## rhombohedral perovskite AlBiO₃, +1% biaxial strain parallel to (11-20), zero out-of-plane strain
r2SCAN results
calculated band gap Eg: 3.4 eV

## Pb2Cd2S3Se (space group Pmm2)
r2SCAN results
cell volume per atom: 31 A^3/atom

## CSe₂ (space group #136), pressure: 2 GPa
r2SCAN+rVV10 results
calculated band gap Eg: 1.7 eV

## Zn₃Pt₃La₂ (space group #38)
LDA results
DOS within ~0.2 eV of EF: 0.559 states/eV per atom

## ordered Sc₀.₆Ga₀.₄N (space group #119)
SevenNet-l3i5 (machine-learned potential) results
frequency of the lowest Γ-point optical mode (negative values denote imaginary frequencies): 98.90 cm⁻¹

## Nb₁₇O₄₇ (space group #10), fixed W₁₇O₄₇ cell
r2SCAN results
DOS within ~0.4 eV of EF: 0.475 states/eV per atom

## Cu2TeS (space group Cmc21)
HSEsol results
DOS within ~0.2 eV of EF: 0.099 states/eV per atom

## B8 BaO, pressure: 16 GPa
HSE06 results
volumetric strain: -14.31 %

## Ti2Ni7 (space group C2/m)
r2SCAN results
calculated band gap Eg: 0.0 eV

## FeNaO₂ (space group #13)
PBEsol results
cell volume per atom: 10 A^3/atom
measured: FeNaO2 (Pna21): volume = 13.60 Å³/atom (diffraction)

## Hg₃AuSr₄ (space group #25)
vdW-DF2 results
DOS within ~0.2 eV of EF: 0.547 states/eV per atom

## IrLaMgGe₂ (space group #119), uniaxial strain ε = +3.6% along [001]
PBEsol results
DOS within ~0.2 eV of EF: 0.475 states/eV per atom
E_strained − E_unstrained: 10.12 meV atom⁻¹
tension-positive uniaxial stress: 4.712 GPa

## coesite (SiO₂)
PBEsol results
hole effective mass mh* harmonically averaged over directions: 3.560 mₑ
median energy of optical transitions: 12.82 eV

## RuLaSi₂ (space group #63)
HSE06 results
elastic Debye temperature θD: 433.3 K

## Ni₂MnMo (space group #139)
r2SCAN+rVV10 results
remark: doubtful
magnetic moment: 0.5 μB per atom

## VCoO₄ (space group #65)
r2SCAN results
calculated band gap Eg: 0.0 eV

## NbLi₃SeTe₃ (space group #160)
PBEsol results
calculated band gap Eg: 1.5 eV

## Mo₈Nb₂Ta (space group #12), biaxial ε∥ = +1%, (001) plane
r2SCAN results
cell volume per atom: 16 A^3/atom

## Cu₃Au₅ (space group #107), pressure: 4 GPa
r2SCAN results
DOS within ~0.2 eV of EF: 0.257 states/eV per atom

## Ga₃La₅ (space group #193)
r2SCAN results
cell volume per atom: 31 A^3/atom
measured: Ga3La5 (P4/ncc): volume = 30.02 Å³/atom (diffraction)

## AgCu₇ (space group #187), biaxial ε∥ = +1.5%, (10-10) plane
EAM (force field) results
E_strained − E_unstrained: 3.097 meV atom⁻¹
avg. in-plane stress (+ = tension): 2.570 GPa

## Rh6CoNiAl8 (space group I4/mmm), -1.5% biaxial strain in the (001) plane
PET-MAD-S 1.6 (machine-learned potential) results
cell volume per atom: 13 A^3/atom

## CuCsSe (space group #63)
HSE06 results
cell volume per atom: 38 A^3/atom

## ZnSr₄Si₃ (space group #25)
MACE-MPA-0 (machine-learned potential) results
cell volume per atom: 29 A^3/atom